PET-OMat-S+D3(BJ) (machine-learned potential) predicts that the GeO4U(001) surface [No. 88] (8.2 Å slab) has a γ_surf of 1.1 J/m².
HSE06+D3(BJ) predicts that a nanosheet of ClCuSe2 [No. 14] (3 monolayers) has an electron affinity χ of 4.8 eV.
r2SCAN+rVV10 gives the magnesium lead sulfide MgPb2S3 [No. 71] (remark: doubtful) a reciprocal of the direction-averaged inverse hole effective mass of 0.415 m0.
WC predicts that the neutral Sn_{i} defect in Mg-Ga-Sn compound Mg4GaSn3 [No. 123] (supercell size: 32 atoms) (remark: doubtful) has a D(E) averaged from about 0.4 eV below to about 0.4 eV above E_F of 0.431 states/eV per atom.
vdW-DF-C09 predicts that the Ge2O6SnZn(001) surface [No. 15] (10.6 Å slab) (remark: doubtful: it includes the strain energy of another functional's geometry) has a γ_surf of 0.6 J/m².
HSE06 gives the (100) surface of CuGe2As3 [Imm2] (7.9 Å film) (remark: doubtful: it includes the strain energy of another functional's geometry) a γ_surf of 0.6 J/m².
SevenNet-l3i5 (machine-learned potential) gives Au2Co3Mn2NNi [No. 42] a V/N of 13 Å³ per atom.
HSE06 predicts that YAlO3 (yttrium orthoaluminate) [No. 62] has a VRH shear modulus G of 125.3 GPa, an aggregate Young's modulus Y (VRH) of 313.6 GPa, a ν_H of 0.251, an isotropic aggregate V_P of 8.376 km s⁻¹, a transverse elastic wave velocity in the polycrystal of 4.830 km s⁻¹ and a Debye characteristic temperature from elastic data of 737.9 K. As measured, YAlO3 (Pnma) has a longitudinal speed of sound of 8.127 km/s (isotropic value from measured K) and a transverse speed of sound of 4.57 km/s (perovskite structure, polycrystal).
r2SCAN gives the (11-20) facet of radium gallium arsenide RaGaAs [No. 156] (13.1 Å slab) an IP of 2.9 eV.
r2SCAN+rVV10 predicts that the neutral Va_{O} defect (next to 1 Co) in strontium titanium cobalt oxide Sr4TiCoO8 [No. 65] (supercell size: 28 atoms) (remark: doubtful: the run may have ended in a false, metastable or unconverged electronic or spin state) has a net μ_spin per cell of 8 μ_B and a maximum site-projected spin moment of 2.980 μ_B.
HISS predicts that the (010) facet of Y2Te3 (yttrium(III) telluride) [No. 70] (12.1 Å slab) has an IP of 5.7 eV.
r2SCAN gives the neutral Va_{S} defect (site 2 of 4) in a sheet of Hf3S4Se6Ti2 (supercell size: 30 atoms) a work function φ of 5.0 eV.